DFT results

According to r2SCAN meta-GGA, monoclinic Sm4EuNi3C (space group C2/m) (remark: 4f moments left out; the magnetic order is undecided) has a maximum on-site magnetic moment of 7.36 Bohr magnetons, a μ_0M_s of 0.45 T, a modulus of the electron spin polarization P(E_F) of 14 % and a min(E_non-FM) − E_FM of 1 meV per magnetic atom.

At the r2SCAN meta-GGA level, Mn7C (space group P4/mmm) (remark: the magnetic order is undecided) shows a maximum on-site magnetic moment of 4.35 Bohr magnetons, a μ_0M_s of 0.00 T and a modulus of the electron spin polarization P(E_F) of 0.00 %.

At the r2SCAN meta-GGA level, hexagonal TcMnOs6 (space group P-6m2) shows a maximum on-site magnetic moment of 2.46 Bohr magnetons, a μ_0M_s of 0.10 T, a modulus of the electron spin polarization P(E_F) of 29 % and a min(E_non-FM) − E_FM of 36 meV per magnetic atom.

At the r2SCAN meta-GGA level, trigonal In2RuO5 (space group P-3m1) (remark: the magnetic order is undecided) shows a maximum on-site magnetic moment of 1.03 Bohr magnetons and a μ_0M_s of 0.00 T.

At the r2SCAN meta-GGA level, trigonal LiCaFeN2 (space group P3m1) shows a maximum on-site magnetic moment of 3.26 Bohr magnetons, a μ_0M_s of 0.00 T and a min(E_non-FM) − E_FM of -366 meV per magnetic atom.

According to r2SCAN meta-GGA, cubic Ta3Cu (space group Pm-3n) has a maximum on-site magnetic moment of 0.09 Bohr magnetons, a μ_0M_s of 0.10 T and a modulus of the electron spin polarization P(E_F) of 15 %.

At the r2SCAN meta-GGA level, Mn2FePt (space group P4/mmm) (remark: the magnetic order is undecided) shows a maximum on-site magnetic moment of 3.91 Bohr magnetons, a μ_0M_s of 0.43 T, a modulus of the electron spin polarization P(E_F) of 79 % and a min(E_non-FM) − E_FM of -124 meV per magnetic atom.

At the r2SCAN meta-GGA level, trigonal Co2Ni3In (space group P3m1) (remark: the magnetic order is undecided) shows a maximum on-site magnetic moment of 2.15 Bohr magnetons, a μ_0M_s of 0.00 T, a modulus of the electron spin polarization P(E_F) of 0.00 % and a min(E_non-FM) − E_FM of -1 meV per magnetic atom.

According to r²SCAN+rVV10, tetragonal LiMnAs (space group P4/nmm) has a maximum on-site magnetic moment of 4.01 Bohr magnetons, a μ_0M_s of 0.00 T and a min(E_non-FM) − E_FM of -435.5 meV per magnetic atom. Experiment gives it an ordered moment of 3.72 μB (tetragonal, antiferromagnetic, for Mn, 1.6 K, neutron powder diffraction).

At the r2SCAN meta-GGA level, orthorhombic MgRu2O5 (space group Imm2) shows a maximum on-site magnetic moment of 0.99 Bohr magnetons, a μ_0M_s of 0.00 T, a modulus of the electron spin polarization P(E_F) of 0.00 % and a min(E_non-FM) − E_FM of -68 meV per magnetic atom.

According to HSE06 hybrid DFT, orthorhombic Ba2CrS4 (space group Pnma) has a maximum on-site magnetic moment of 1.89 Bohr magnetons, a μ_0M_s of 0.00 T and a min(E_non-FM) − E_FM of -1 meV per magnetic atom.

According to r2SCAN meta-GGA, hexagonal Mn2InC (space group P63/mmc) has a maximum on-site magnetic moment of 2.45 Bohr magnetons, a μ_0M_s of 0.00 T, a modulus of the electron spin polarization P(E_F) of 0.00 % and a min(E_non-FM) − E_FM of -29 meV per magnetic atom.